Simulation summary

r2SCAN meta-GGA run on monoclinic Hf₅O₂ (C2/c, monoclinic) finished: computed band gap = 0.00 eV
HSE06 hybrid DFT run on NiTiF8 (P-421m) finished: computed band gap = 3.42 eV
HSE06+D3 run on tetragonal InCd₂AgSe₄ (I4̄2m, tetragonal) finished: computed band gap = 1.25 eV
HSE06 hybrid DFT run on trigonal TiLaSbO₆ (P312, trigonal) finished: computed band gap = 4.69 eV
HSE06 hybrid DFT run on Ag2MgSiSe3S (Cm) finished: computed band gap = 1.95 eV
HSE06 hybrid DFT run on CaGeN2 (P3m1) finished: computed band gap = 1.05 eV
HSE06 hybrid DFT run on monoclinic B₃CN₃ (Cc, monoclinic) finished: computed band gap = 1.83 eV
HSE06 hybrid DFT run on ZnF2·H2O (Cmcm) finished: computed band gap = 6.21 eV
r2SCAN meta-GGA run on tetragonal Al₃Rh₄Mo₂₃ (P4/nmm, tetragonal) finished: computed band gap = 0.00 eV
HSE06 with spin-orbit coupling run on hexagonal BiBO₃ (P6₃, hexagonal) finished: computed band gap = 3.28 eV
DD-RSH-CAM with spin-orbit coupling run on triclinic Mo₆AcLiSe₆S₂ (P1, triclinic) finished: computed band gap = 1.38 eV
r2SCAN meta-GGA run on hexagonal KB₂₁H₁₈ (P6₃/m, hexagonal) finished: computed band gap = 4.66 eV
r2SCAN+rVV10 run on hexagonal VAs (P6₃/mmc, hexagonal) finished: computed band gap = 0.00 eV [experimental value: VAs (Pnma): band gap = 0 eV (metallic, no gap)]
DD-r2SCANH with spin-orbit coupling run on rhombohedral Sn₃Ge₃N₈ (R3̄m, rhombohedral) finished: computed band gap = 1.94 eV
GW (G0W0 from r2SCAN) run on Na2TiN2 (Ibam) finished: computed band gap = 3.41 eV
r2SCAN meta-GGA run on FeVW6Se16 (Amm2) finished: computed band gap = 0.00 eV
HSE06 hybrid DFT run on Mg6Sc2O9 (P-31m) finished: computed band gap = 6.04 eV
HSE06 hybrid DFT run on monoclinic AlCuF₄ (P2₁/c, monoclinic) finished: computed band gap = 3.91 eV
r2SCAN+rVV10 run on orthorhombic LaC₉ (Amm2, orthorhombic) finished: computed band gap = 0.00 eV
HSE06 hybrid DFT run on monoclinic GeSi₂O₆ (C2/c, monoclinic) finished: computed band gap = 5.78 eV
r2SCAN+rVV10 run on orthorhombic TaPdBaKO₆ (Pnnm, orthorhombic) finished: computed band gap = 1.97 eV
HSE06 hybrid DFT run on BeB6C (C2/m) finished: computed band gap = 1.36 eV
HSE06 hybrid DFT run on stillwellite-type CaBPO₅ finished: computed band gap = 7.38 eV
G0W0 with spin-orbit coupling run on orthorhombic InHF₂ (Pnma, orthorhombic) finished: computed band gap = 4.70 eV